Simulation summary

Ag3Te6BrCl2 (space group P1), at 6 GPa by PBEsol (remark: doubtful: the average over energy may be far from the value at the Fermi level itself, and can even change the other way) => density of electronic states g(E) within roughly 0.4 eV on either side of the Fermi level 0.240 states/eV per atom
Hf3SnSe7Te (space group P3m1) by TM => density of electronic states g(E) within roughly 0.4 eV on either side of the Fermi level 0.167 states/eV per atom
tetragonal Fe12Ga2SiGe (space group I4/mmm), treated as non-magnetic by r2SCAN => density of electronic states g(E) within roughly 0.4 eV on either side of the Fermi level 1.740 states/eV per atom
tetragonal HfZrTi2Pd4Cu4Ga4 (space group I-42m), at 7.5 gigapascals by PBEsol => density of electronic states g(E) within roughly 0.4 eV on either side of the Fermi level 0.410 states/eV per atom
triclinic Ag2BiGaSe4 (space group P1), ordered P1 structure by r2SCAN => density of electronic states g(E) within roughly 0.4 eV on either side of the Fermi level 0.134 states/eV per atom, energy relative to the ordered C2/m structure -2.403 meV atom⁻¹
U2RhTl8 (space group P4/mmm) by OFR2 => density of electronic states g(E) within roughly 0.4 eV on either side of the Fermi level 1.036 states/eV per atom, spin polarization near the Fermi level 48.42 %, maximum site-projected spin moment 2.141 μ_B
C14 TiCr2 (space group P63/mmc) by r2SCAN => density of electronic states g(E) within roughly 0.4 eV on either side of the Fermi level 0.679 states/eV per atom
SrCa3Hf4Sb8 (space group R-3m), at 4 GPa by vdW-DF => density of electronic states g(E) within roughly 0.4 eV on either side of the Fermi level 0.229 states/eV per atom
monoclinic GeCu3O4 (space group Pc), in the SnCu3O4 lattice by optPBE-vdW => density of electronic states g(E) within roughly 0.4 eV on either side of the Fermi level 0.489 states/eV per atom, spin polarization near the Fermi level -27.97 %, maximum site-projected spin moment 0.279 μ_B
Ti4PtNiAl6 (space group Imm2), +0.5% biaxial strain in the (001) plane by mBEEF => density of electronic states g(E) within roughly 0.4 eV on either side of the Fermi level 0.665 states/eV per atom
monoclinic Zr3HfSe2Te6 (space group P2/m), (010) plane strained biaxially by +2.4%, remaining dimensions unchanged by v2-sregTM => density of electronic states g(E) within roughly 0.4 eV on either side of the Fermi level 0.244 states/eV per atom
tetragonal ScFeGe (space group I4/mmm), ferromagnetic order by AM05 => density of electronic states g(E) within roughly 0.4 eV on either side of the Fermi level 0.645 states/eV per atom, maximum site-projected spin moment 0.001 μ_B; vs measured: ScFeGe (P-62m): ordered moment 0.53 μB (for Fe, at 4 K, by neutron diffraction, on a single crystal)
orthorhombic FeCo2Rh (space group Pnma) by HSE06 (remark: doubtful: it relaxed to a cell whose proportions differ from the given one's by over 8%) => density of electronic states g(E) within roughly 0.4 eV on either side of the Fermi level 0.312 states/eV per atom, spin polarization near the Fermi level -36.88 %, maximum site-projected spin moment 3.414 μ_B, relative energy vs. the I-4m2 polymorph 65.16 meV atom⁻¹
LaMnGe (space group Pmmn), spins up-up-down-down by HSE06 => density of electronic states g(E) within roughly 0.4 eV on either side of the Fermi level 0.492 states/eV per atom, spin polarization near the Fermi level 2.24 %, maximum site-projected spin moment 3.816 μ_B; vs measured: LaMnGe (P4/nmm): ordered moment 2.41 μB (for Mn, 280 K, neutron powder diffraction)
triclinic Fe4Co6MnPd5 (space group P-1) by HSE06 => density of electronic states g(E) within roughly 0.4 eV on either side of the Fermi level 0.359 states/eV per atom, spin polarization near the Fermi level -35.01 %, maximum site-projected spin moment 4.050 μ_B
rhombohedral Sr2La2CoW2O12 (space group R-3m) by SOGGA => density of electronic states g(E) within roughly 0.4 eV on either side of the Fermi level 0.186 states/eV per atom, spin polarization near the Fermi level -95.04 %, maximum site-projected spin moment 2.544 μ_B
orthorhombic Mo2InGaO8 (space group Imm2) by MS-B86bl => density of electronic states g(E) within roughly 0.4 eV on either side of the Fermi level 0.254 states/eV per atom, spin polarization near the Fermi level 72.30 %, maximum site-projected spin moment 1.219 μ_B
MnRhCoAl (space group P-43m) by TM => density of electronic states g(E) within roughly 0.4 eV on either side of the Fermi level 0.651 states/eV per atom, spin polarization near the Fermi level 59.86 %, maximum site-projected spin moment 3.325 μ_B
MoSn2 (space group Fddd) by r2SCAN => density of electronic states g(E) within roughly 0.4 eV on either side of the Fermi level 0.468 states/eV per atom
monoclinic Ti4Co2AgIn4 (space group P2/m), under biaxial strain of -1.2% in the (001) plane by PBEsol (remark: doubtful: the average over energy may be far from the value at the Fermi level itself, and can even change the other way) => density of electronic states g(E) within roughly 0.4 eV on either side of the Fermi level 0.725 states/eV per atom
Pt7Ni (space group Fm-3m), spins alternating (001) planes by BEEF-vdW => density of electronic states g(E) within roughly 0.4 eV on either side of the Fermi level 1.530 states/eV per atom, maximum site-projected spin moment 0.660 μ_B
W2Pb2S5Se3 (space group P3m1), at 1 GPa by rev-vdW-DF2 (remark: doubtful: this method may have relaxed the cell to another structure than the given one) => density of electronic states g(E) within roughly 0.4 eV on either side of the Fermi level 0.545 states/eV per atom
triclinic HfNbTaTiC4 (space group P-1), (100) plane strained biaxially by -2.4%, remaining dimensions unchanged by HSE12 => density of electronic states g(E) within roughly 0.4 eV on either side of the Fermi level 0.207 states/eV per atom
hexagonal HfWN2 (space group P-6), under biaxial strain of -1.6% in the (10-10) plane by LDA => density of electronic states g(E) within roughly 0.4 eV on either side of the Fermi level 0.148 states/eV per atom, strain-induced change in total energy 11.53 meV atom⁻¹, mean biaxial stress (tension positive) -10.58 GPa
SnIr3O8 (space group Immm) by TM => density of electronic states g(E) within roughly 0.4 eV on either side of the Fermi level 0.460 states/eV per atom
Ti4CoNi3Si4 (space group Pm), -1.5% uniaxial strain along [010] by PBEsol => density of electronic states g(E) within roughly 0.4 eV on either side of the Fermi level 0.642 states/eV per atom, strain-induced change in total energy 1.719 meV atom⁻¹, uniaxial stress σ (positive in tension) -2.815 GPa
monoclinic Ca2V3O8 (space group C2/m), under biaxial strain of +1.5% in the (001) plane by N12 => density of electronic states g(E) within roughly 0.4 eV on either side of the Fermi level 0.328 states/eV per atom, spin polarization near the Fermi level 95.89 %, maximum site-projected spin moment 0.968 μ_B
ZrTa7C4 (space group Pm) by v2-sregTM => density of electronic states g(E) within roughly 0.4 eV on either side of the Fermi level 0.462 states/eV per atom
tetragonal Y4RuNi3 (space group I4/mmm), (001) plane strained biaxially by +1.5%, remaining dimensions unchanged by HSE06 => density of electronic states g(E) within roughly 0.4 eV on either side of the Fermi level 0.499 states/eV per atom
NpNi2Si2 (space group I4/mmm) by WC => density of electronic states g(E) within roughly 0.4 eV on either side of the Fermi level 1.646 states/eV per atom, maximum site-projected spin moment 3.244 μ_B
cubic Cu6MoO8 (space group Pm-3), -3.6% uniaxial deformation along [110] by optB88-vdW => density of electronic states g(E) within roughly 0.4 eV on either side of the Fermi level 0.723 states/eV per atom
orthorhombic Cd5SnSe4Te2 (space group Pmm2) by r2SCAN => density of electronic states g(E) within roughly 0.4 eV on either side of the Fermi level 0.228 states/eV per atom